MEAM (force field) gives a (100) slab of NiCoFe [No. 107] (thickness t = 3.7 Å) a surface energy σ of 2.17 J/m2.
PBEsol gives a (001) slab of orthorhombic NiGe (thickness t = 11.5 Å) a WF of 4.44 eV.
PBE predicts that Rb₂Sb₂Al₂O₇ [No. 164] has a formation energy from the elements of -2.16 eV per atom.
PBEsol predicts that ordered In₀.₄Ga₀.₆As [No. 8] has a lattice parameter along the a axis of 7.140 Å, a length of lattice vector b of 4.126 Å and a unit-cell parameter c of 17.07 Å.
PBE predicts that a neutral N vacancy in AlWCN [P3m1] (36-atom cell) has an electronic density of states near the Fermi level (within about 0.4 eV) of 0.349 states/eV per atom.
HSE06@PBE predicts that a (11-20) slab of wurtzite AlP (thickness t = 13.5 Å) has a computed minimum direct energy gap of 2.640 eV. Experimentally, bulk AlP (F-43m) has a smallest direct gap of 3.62 eV (experimental value from Madelung's handbook).
PET-OMAD-S (machine-learned potential) gives Ti2TaW3 [P3m1] a bulk modulus B_0 of 198 GPa.
PBE0 predicts that a Br atom occupying a Se lattice site (site 2 of 3) in SnHfSSe₃ [No. 156] (x_Br = 16.7%) (remark: doubtful) has a total spin magnetic moment of the cell of 0.500 μB and a maximum atom-resolved spin moment of 0.197 μB.
PBEsol gives TaSnS4 [P2/m] an electronic density of states near the Fermi level (within about 0.2 eV) of 0.404 states/eV per atom.
r2SCAN predicts that TiHfMgO₅ [No. 38] has an atomic volume of 12.3 Å^3/atom.
PBEsol gives HfZr [P-6m2] a formation energy from the elements of 0.00 eV per atom.
PET-OMat-S (machine-learned potential) gives CoRuTaTi [No. 99] a shear modulus (VRH average) of 74.47 GPa, a Hill Young's modulus E_H of 198.8 GPa, a C11 of 300.3 GPa, a C12 of 132.8 GPa, a C13 of 165.2 GPa and a C33 of 282.4 GPa.
PBEsol gives S substituting for N (next to 1 Ge and 2 Si) in GeSi5N8 [I-4] (1 in 16) a lattice parameter along the a axis of 6.564 Å, a unit-cell parameter c of 6.723 Å, an avg. dopant–NN distance (3 neighbors) of 2.198 Å and a relative change in mean atomic volume of 4.699 %.
rev-vdW-DF2 gives a sheet of AlBCO [P3m1] (5 layers) an average distance from each atom to its closest neighbor of 1.712 Å, a separation of the outermost nuclei along the surface normal of 25.37 Å and a mean interlayer distance of 5.641 Å.
PBEsol gives a F atom occupying an O lattice site (site 3 of 3) in ordered Mg₀.₆Zn₀.₄O [No. 166] (1 of 20 replaced) a lattice parameter along the a axis of 3.018 Å, a unit-cell parameter c of 36.88 Å, an avg. dopant–NN distance (6 neighbors) of 2.239 Å and a relative change in mean atomic volume of 2.139 %.
PBE predicts that the (010) surface of ZrTiO4 [P2/c] (11.0 Å film) has a surface energy σ of 1.42 J/m2.
HSE06+D3(BJ) predicts that a (110) slab of zinc-blende SnC [No. 216] (3.6 Å slab, dangling bonds saturated with H) has an EA of 1.57 eV.
LDA gives BiSbSeTe₂ [No. 6] a formation energy from the elements of -0.19 eV per atom.
AM05 gives a (110) slab of rutile GeO₂ [No. 136] (thickness t = 9.4 Å) an ionisation energy of 7.48 eV.
LDA predicts that a 2D form of ordered In₀.₅Ga₀.₅Se [No. 186] (number of layers: 2) (remark: doubtful) has an EA of 4.59 eV.
r²SCAN+rVV10 predicts that LiBiO3 [R-3] has a C44 of 11.33 GPa, a maximum zone-centre vibrational frequency of the computational cell of 567.6 cm^-1, a Poisson's ratio (Voigt–Reuss–Hill average) of 0.345, a v_L (polycrystal) of 3.893 km/s, a transverse acoustic velocity v_T in polycrystalline form of 1.895 km/s and a θ_D from the mean sound velocity of 275.4 K.
vdW-DF-C09 predicts that a (100) slab of AlFeF₅ [No. 71] (thickness t = 3.6 Å) has a magnetic moment per atom of 0.57 μ_B/atom.
PBEsol gives Al₂Ta₃SiC₅ [No. 1] a formation energy from the elements of -0.01 eV per atom.
LDA predicts that the (010) surface of WMo3 [Cmmm] (4.4 Å film) has a WF of 4.74 eV.
r²SCAN+D4 gives a neutral S self-interstitial in ordered Cd₀.₆Hg₀.₄S₀.₈Se₀.₂ [No. 8] (relative to the pure elements, supercell of 30 atoms) (remark: doubtful: it includes the strain energy of another functional's geometry) an energy of formation of 0.96 eV.
r2SCAN gives Cd2ZnS3 [C2] a lattice parameter along the a axis of 12.68 Å, a length of lattice vector b of 5.716 Å, a unit-cell parameter c of 8.088 Å, a mass density of 4.598 g/cm3, an average distance from each atom to its closest neighbor of 2.422 Å and an angle β between the conventional lattice vectors a and c of 107.8 deg.
r2SCAN gives Pb₃Zn₆La₂Si [No. 187] (remark: doubtful: the cell and its end members may not have kept one structure) an enthalpy of mixing ΔH_mix from the P6/mmm end members LaZn₃Si₂ and LaZn₃Pb₂ of 20.53 meV atom⁻¹.
vdW-DF-C09 predicts that Ga6N5P [P3m1] has an electronic density of states near the Fermi level (within about 0.4 eV) of 0.046 states/eV per atom.
PBEsol predicts that AlNaCs₂H₆ [No. 225] has a low-frequency dielectric constant of 9.2.
rev-vdW-DF2 gives CsSrBr3 [Cm] (remark: doubtful) a computed energy gap of 4.04 eV.
r2SCAN predicts that a substitutional Al atom (site 2 of 2) in R8 Si [No. 148] (1 of 32 replaced) has a lattice parameter along the a axis of 9.436 Å, a unit-cell parameter c of 5.667 Å, an avg. dopant–NN distance (4 neighbors) of 2.473 Å and a relative change in mean atomic volume of 0.322 %.
PBE predicts that a neutral Mo-on-Hf antisite in HfMoS4 [P-6m2] (24-atom cell) has an electronic density of states near the Fermi level (within about 0.4 eV) of 0.310 states/eV per atom.